First-principles data

| Formula | Space group | Case | Method | Remark | Result | measured |
|---|---|---|---|---|---|---|
| Ga/V co-substituted Pca2₁ HfO2 (Ga on 9.38% of cation sites, V on 9.38% of cation sites) | - | relaxed lattice parameters and positions (zero stress), one Hf26Ga3V3O64 SQS, no configurational averaging | r²SCAN | not checked against measurements | cell length a 5.319 Å; lattice parameter b 4.978 Å; c-axis lattice parameter 5.035 Å | - |
| ZnO:Mn (4.17 cat%), layered hexagonal structure with the layers fixed flat | - | relaxed lattice parameters and positions (zero stress), one Zn46Mn2O48 SQS, no configurational averaging | LDA | not checked against measurements | cell length a 3.376 Å; c-axis lattice parameter 4.423 Å | - |
| Be/Si co-doped rocksalt GaN with 4.17% Be and 4.17% Si on the cation sites | - | relaxed lattice parameters and positions (zero stress), one Ga44Be2Si2N48 SQS, no configurational averaging | GGA-PBEsol | not checked against measurements | cell length a 4.206 Å | - |
| Mg-doped wurtzite ZnS with Mg on 16.7% of cation sites | - | relaxed lattice parameters and positions (zero stress), one Zn40Mg8S48 SQS, no configurational averaging | r²SCAN | not checked against measurements | cell length a 3.843 Å; c-axis lattice parameter 6.287 Å | - |
| layered hexagonal (held flat) Al0.67Sc0.33N with Si on 4.17% of the cation sites and C on 4.17% of the anion sites | - | stress-free, one quasi-random Al30Sc16Si2C2N46 cell | r2SCAN+rVV10 | not checked against measurements | cell length a 3.419 Å; c-axis lattice parameter 4.313 Å | - |
| zinc blende GaN with Sr on 8.33% of the cation sites and Si on 8.33% of the cation sites | - | stress-free, one quasi-random Ga40Sr4Si4N48 cell | r²SCAN | not checked against measurements | cell length a 4.553 Å | - |
| layered hexagonal (held flat) Zn0.67Mg0.33O with Si on 4.17% of the cation sites and compensating vacancies on 4.17% of the cation sites | - | stress-free, one quasi-random Zn28Mg16Si2O48 cell | r²SCAN | not checked against measurements | cell length a 3.430 Å; c-axis lattice parameter 4.327 Å | - |
| magnesium and tungsten co-doped GaN, hexagonal BN-like polymorph with planarity enforced, 25% and 8.33% of cation sites respectively | - | relaxed lattice parameters and positions (zero stress), one Ga32Mg12W4N48 SQS, no configurational averaging | r2SCAN+rVV10 | not checked against measurements | cell length a 3.401 Å; c-axis lattice parameter 4.558 Å | - |
| zinc blende ZnO with Co on 8.33% of the cation sites | - | stress-free, one quasi-random Zn44Co4O48 cell | GGA-PBEsol | not checked against measurements; an electronic state is unsure | cell length a 4.544 Å | - |
| zinc blende Al0.75Sc0.25N with Ti on 8.33% of the cation sites and C on 8.33% of the anion sites | - | stress-free, one quasi-random Al32Sc12Ti4C4N44 cell | r2SCAN+rVV10 | not checked against measurements | cell length a 4.523 Å | - |
| Na/Al co-doped rocksalt ZnO with 4.17% Na and 4.17% Al on the cation sites | - | relaxed lattice parameters and positions (zero stress), one Zn44Na2Al2O48 SQS, no configurational averaging | LDA | not checked against measurements | cell length a 4.212 Å | - |
| beryllium and titanium co-doped AlN, hexagonal BN-like polymorph with planarity enforced, 16.7% and 16.7% of cation sites respectively | - | relaxed lattice parameters and positions (zero stress), one Al32Be8Ti8N48 SQS, no configurational averaging | r²SCAN | not checked against measurements | cell length a 3.263 Å; c-axis lattice parameter 4.216 Å | - |
| layered hexagonal (held flat) AlN with O on 6.25% of the anion sites and compensating vacancies on 2.08% of the cation sites | - | clamped to the wurtzite phase's (0001) plane at -3% biaxial strain, Al47N45O3 cell | LDA | not checked against measurements | cell length a 2.997 Å; c-axis lattice parameter 4.510 Å | - |
| Li/Sc co-doped rocksalt ZnO with 16.7% Li and 16.7% Sc on the cation sites | - | relaxed lattice parameters and positions (zero stress), one Zn32Li8Sc8O48 SQS, no configurational averaging | LDA | not checked against measurements | cell length a 4.221 Å | - |
| Sr-Si codoped zincblende GaN with 4.17% and 4.17% of the cations replaced, respectively | - | relaxed lattice parameters and positions (zero stress), one Ga44Sr2Si2N48 SQS, no configurational averaging | LDA | not checked against measurements | cell length a 4.483 Å | - |
| Sr/Zr co-doped rocksalt AlN with 8.33% Sr and 8.33% Zr on the cation sites | - | relaxed lattice parameters and positions (zero stress), one Al40Sr4Zr4N48 SQS, no configurational averaging | GGA-PBEsol | not checked against measurements | cell length a 4.238 Å | - |
| zincblende AlN with 4.17% Fe cation substitution | - | relaxed lattice parameters and positions (zero stress), one Al46Fe2N48 SQS, no configurational averaging | r2SCAN+rVV10 | not checked against measurements | cell length a 4.372 Å | - |
| polar orthorhombic (Pca21) HfO2 with S on 1.56% of the anion sites | - | Hf32O63S supercell, zero stress | GGA-PBEsol | not checked against measurements | cell length a 5.245 Å; lattice parameter b 5.036 Å; c-axis lattice parameter 5.048 Å | - |
| magnesium and germanium co-doped AlN, hexagonal BN-like polymorph with planarity enforced, 25% and 25% of cation sites respectively | - | relaxed lattice parameters and positions (zero stress), one Al24Mg12Ge12N48 SQS, no configurational averaging | r²SCAN | not checked against measurements | cell length a 3.357 Å; c-axis lattice parameter 4.278 Å | - |
| layered hexagonal ZnO, held flat, with Ge substituted on 4.17% of cation sites and 4.17% of cation sites left vacant for charge compensation | - | relaxed lattice parameters and positions (zero stress), one Zn44Ge2O48 SQS, no configurational averaging | r2SCAN+rVV10 | not checked against measurements | cell length a 3.407 Å; c-axis lattice parameter 4.434 Å | - |
| rutile cell of 16 TiO2 formula units with substitution of 1 P for Ti and 1 N for O | - | most stable configuration found, cell and ions fully relaxed, Cm symmetry, ideal rutile axes (a ≤ b) | r2SCAN+rVV10 | not checked against measurements; the rutile cell is partly reconstructed; the rutile cell can't hold a distortion that may lower it | a-axis length 4.597 Å; b 4.653 Å; c-axis lattice constant 2.951 Å; V per formula unit 31.56 Å3 | - |
| rock salt GaN with Li on 12.5% of the cation sites and P on 12.5% of the cation sites | - | stress-free, one quasi-random Ga36Li6P6N48 cell | r2SCAN+rVV10 | not checked against measurements | cell length a 4.188 Å | - |
| (Na, B)-codoped w-ZnO with Na on 16.7% and B on 16.7% of cation sites | - | relaxed lattice parameters and positions (zero stress), one Zn32Na8B8O48 SQS, no configurational averaging | HSE | not checked against measurements | cell length a 3.228 Å; c-axis lattice parameter 5.169 Å | - |
| gallium and gadolinium co-doped AlN, hexagonal BN-like polymorph with planarity enforced, 16.7% and 16.7% of cation sites respectively | - | relaxed lattice parameters and positions (zero stress), one Al32Ga8Gd8N48 SQS, no configurational averaging | GGA-PBEsol | not checked against measurements | cell length a 3.438 Å; c-axis lattice parameter 4.412 Å | - |
| perovskite superlattice with SrTiO3 and SrZrO3 layered parallel to the (001) plane | - | period of 1 and 3 cation planes, no applied stress, Pc, pseudocubic lattice vectors with a ≤ b | LDA | not checked against measurements | a-axis length 4.020 Å; b 4.020 Å; c-axis lattice constant 4.000 Å; V per formula unit 64.64 Å3; average M–X–M angle between connected octahedra 157.2 °; max(abs(α − 90°), abs(β − 90°), abs(γ − 90°)) 0.1 ° | - |
| perovskite SrZrO3 with 1 La for Sr and 1 Na for Sr in 8 formula units | - | lowest arrangement found, stress-free, space group Pm, pseudocubic axes a ≤ b ≤ c | r2SCAN+rVV10 | not checked against measurements | a-axis length 4.089 Å; b 4.089 Å; c-axis lattice constant 4.093 Å; V per formula unit 68.43 Å3; average M–X–M angle between connected octahedra 154.3 °; max(abs(α − 90°), abs(β − 90°), abs(γ − 90°)) 0.6 ° | - |
| Li/Y co-doped rocksalt ZnO with 25% Li and 25% Y on the cation sites | - | relaxed lattice parameters and positions (zero stress), one Zn24Li12Y12O48 SQS, no configurational averaging | r2SCAN+rVV10 | not checked against measurements | cell length a 4.417 Å | - |
| superlattice built from repeated rutile TiO2/GeO2 (101) bilayers | - | 2 + 2 cation layers per period, relaxed at zero stress, P21/c, referred to the ideal rutile unit cell axes | LDA | not checked against measurements | a-axis length 4.463 Å; b 4.458 Å; c-axis lattice constant 2.909 Å; V per formula unit 28.95 Å3; max(abs(α − 90°), abs(β − 90°), abs(γ − 90°)) 0.2 ° | - |
| ZnO:Be (25 cat%), layered hexagonal structure with the layers fixed flat | - | on a wurtzite-phase (0001) template at +3% epitaxial strain, single quasirandom Zn36Be12O48 supercell | LDA | not checked against measurements | cell length a 3.146 Å; c-axis lattice parameter 4.658 Å | - |
| monoclinic Ni3Sn4 | C2/m, monoclinic | - | GGA-PBEsol | - | cell length a 12.1147 Å; b 4.0329 Å; c-axis lattice parameter 5.1883 Å | a = 12.214, b = 4.06, c = 5.219 Å (diffraction, on the paper's own axes) |
| cubic InAs | F-43m, cubic | at a fixed hydrostatic pressure of −2 GPa | RPBE | - | cell length a 6.365 Å | InAs (sphalerite, F-43m) at ambient pressure: a = 6.058 Å (298 K) |
| planar-constrained layered hexagonal phase of Al0.75Sc0.25N with 4.17% of the cations replaced by Ca and 4.17% of the anions by O | - | relaxed lattice parameters and positions (zero stress), one Al34Sc12Ca2N46O2 SQS, no configurational averaging | r²SCAN | not checked against measurements | cell length a 3.413 Å; c-axis lattice parameter 4.325 Å | - |